Simulation summary

We ran hybrid DFT (HSE06) on KBeAs in No. 63 and found that its calculated band gap is 1.9 eV.
When In2Te2ICl in No. 6 is calculated with r2SCAN+rVV10, the density is 4.94 g/cm³, the energy above competing phases is 35 meV/atom and the cohesive energy is 2.85 eV/atom.
When Zr3NbGa2 in No. 164 is calculated with DFT (r2SCAN), the formation energy is -0.5 eV per atom.
We ran r2SCAN+rVV10 on LiAc2O2(PO4) in No. 13 and found that its net magnetic moment is 0.0 μB per atom.
When La2MgZrO6 in No. 11 is calculated with r2SCAN, of the electrons alone, at long wavelengths, the refractive index is 2.094 and the birefringence is 0.050.
When SbSeCl in Pnma is calculated with optB86b-vdW, the net magnetic moment is 0.0 μB per atom.
When vacancy-ordered double perovskite rubidium hexabromostannate in No. 225 is calculated with r2SCAN+rVV10, the net magnetic moment is 0.0 μB per atom.
When K3TlPb4O6 in R3 is calculated with DFT (r2SCAN), the net magnetic moment is 0.0 μB per atom.
When ScZrSi2 in Amm2 is calculated with DFT (r2SCAN), the density is 4.48 g/cm³, the energy above competing phases is 11 meV/atom, the cohesive energy is 5.68 eV/atom and the states at Fermi level is 0.38 per eV per atom.
We ran DFT (r2SCAN) on LiBH4 (lithium borohydride) in No. 19 and found that its calculated band gap is 6.7 eV.
When monoclinic NiP2 in C2/c is calculated with DFT (r2SCAN), the density is 4.55 g/cm³, the energy above competing phases is 20 meV/atom and the cohesive energy is 4.22 eV/atom. In the lab, it shows a density of 4.62 g/cm³.
When NaLaRhH6 in No. 216 is calculated with r2SCAN+rVV10, the spin polarisation of the current, negative for the minority spin is 0.0 %, the root-mean-square Fermi velocity is 4.48 10⁵ m/s, the lowest plasma frequency of any direction is 2.83 eV, the resistivity times mean free path is 27.5 10⁻¹⁶ Ω m², the resistivity times mean free path, along the best axis is 27.5 10⁻¹⁶ Ω m² and the resistivity times mean free path, along the worst axis is 27.5 10⁻¹⁶ Ω m².
We ran DFT (r2SCAN) on ScRhH4 in Cmcm and found that its volume is 8 Å³ per atom.
When Mo2SBr2 in No. 63 is calculated with r2SCAN+rVV10, the formation energy is -0.8 eV per atom.
When SrBr2O4 in No. 70 (gap: HSE06, wavelength: 589, thickness: 500) is calculated with r2SCAN with independent particles and HSE06's gap, the electronic permittivity by independent particles is 3.67.
When Sr2AgZn3 in No. 44 is calculated with DFT (r2SCAN), the net magnetic moment is 0.0 μB per atom.
We ran DFT (r2SCAN) on Ti3Mo2Cd in No. 164 and found that its net magnetic moment is 0.0 μB per atom.
We ran DFT (r2SCAN) on CuGaGe in No. 216 and found that its net magnetic moment is 0.0 μB per atom.
When CdHSI in Pmn21 is calculated with r2SCAN, static, by perturbation theory, the largest static d for like polarisations is 15.64 pm/V and the powder-averaged static d is 8.70 pm/V.
We ran DFT (r2SCAN) on Cs2LiAsO4 in No. 36 and found that its volume is 19 Å³ per atom. As measured, it has a volume of 18.69 Å³/atom (diffraction).
We ran hybrid DFT (HSE06) on SrAgAs in No. 194 and found that its calculated least direct gap is 0.36 eV.
When Nb5B8S2 in No. 164 is calculated with r2SCAN+rVV10, the net magnetic moment is 0.0 μB per atom.
We ran r2SCAN+rVV10, from the optical spectrum on Ti6Si2B in P-62m and found that its plasma energy of the free electrons is 3.00 eV.
When Ti2O3F in No. 123 (wavelength: 633, thickness: 10) is calculated with DFT (PBEsol), the least plasma energy over polarisations is 2.09 eV, the width of the clear window above the lowest plasmon is 0.66 eV, the reflectance at 633 nm is 44 %, the plasmonic quality −ε1/ε2 at 633 nm is 0.00, the lightness L* is 42 and the redness a* is 38.